With optB88-vdW, we obtain for monoclinic ZrSi3O8 (C2) an E_f of -3.09 eV/atom.
Calculations on rutile GeO2 (P42/mnm) (+1.5% biaxial strain in the (001) plane) with r2SCAN yield an E(ε) − E(0) of 4.931 meV atom⁻¹ and a direction-averaged in-plane stress σ_ip (positive for tension) of 5.877 GPa.
With PBE+D3(BJ), we obtain for cubic lithium bismuth oxide Li5BiO (F-43m) (at 8 GPa) a calculated band gap E_g of 0.80 eV.
With PBE, we obtain for double perovskite BYNO (remark: doubtful) a CBM effective mass of 0.70 m_e.
Calculations on trigonal zirconium niobium nitride ZrNbN2 (P3m1) (+2.25% shear strain between [1-100] and [0001]) with r2SCAN (remark: doubtful: it includes the strain energy of another functional's geometry) yield an E(ε) − E(0) of 1.004 meV atom⁻¹.
Calculations on Ag4NBr (P-43m) with PBEsol yield a c11 of 51.20 GPa, a c12 of 53.71 GPa and a c44 of -3.02 GPa.
With PBEsol, we obtain for tetragonal strontium cerium tin oxide Sr2CeSnO6 (P4/mmm) (at 3 GPa) a relative volume change of -2.054 %.
Calculations on rhombohedral ruthenium vanadium oxide Ru3VO6 (R3) with PBEsol (remark: doubtful) yield a N(E) within ~0.2 eV of E_F of 0.642 states/eV per atom.
With r2SCAN, we obtain for NaCl-type lanthanum antimonide (+1.5% biaxial strain in the (001) plane, other dimensions held) a lowest zone-center optical phonon frequency (negative if imaginary) of 104.4 cm^-1.
Calculations on marcasite-type RuAs2 (Pnnm) with PBE yield an average volume per atom of 17.3 A^3/atom. Experimentally, it has a volume of 16.61 Å³/atom (diffraction).
Calculations on orthorhombic silver zinc silicide Ag3Zn3Si2 (Pmm2) with r2SCAN yield a N(E) within ~0.2 eV of E_F of 0.294 states/eV per atom.
Calculations on orthorhombic Ca3SiO (Imma) (-1% biaxial strain in the (001) plane) with PET-OMAD-S (machine-learned potential) yield an average volume per atom of 19.9 A^3/atom. When unstrained Ca3SiO (Pnma) is measured, the volume is 20.98 Å³/atom (diffraction).
Calculations on cubic perovskite cesium lead tribromide (+0.75% shear strain between [001] and [110]) with PBE+SOC (remark: doubtful: the differences between the cells may be largely numerical noise or rounding) yield a direction-averaged hole mass m_h (harmonic mean) of 0.121 m_e. When unstrained CsPbBr3 (Pnma) is measured, the hole mass is 0.24 m_e (single crystal, angle-resolved photoelectron spectroscopy).
With PBE, we obtain for orthorhombic titanium tin oxide TiSnO4 (Pnc2) (-1.6% uniaxial strain along [010]) (remark: without LO-TO splitting) a highest phonon wavenumber at q = 0 (without LO–TO splitting) of 758 cm^-1.
Calculations on trigonal indium gallium nitride InGaN2 (P3m1) (+0.75% biaxial strain in the (0001) plane) with PET-OMAD-S (machine-learned potential) yield an E(ε) − E(0) of 1.360 meV atom⁻¹ and a direction-averaged in-plane stress σ_ip (positive for tension) of 2.120 GPa.
With PBEsol, we obtain for a 2D sheet of Sc2SeTe2 (remark: doubtful: the gap is so narrow that the bands may be crossed or inverted) a calculated minimum direct band gap of 0.858 eV.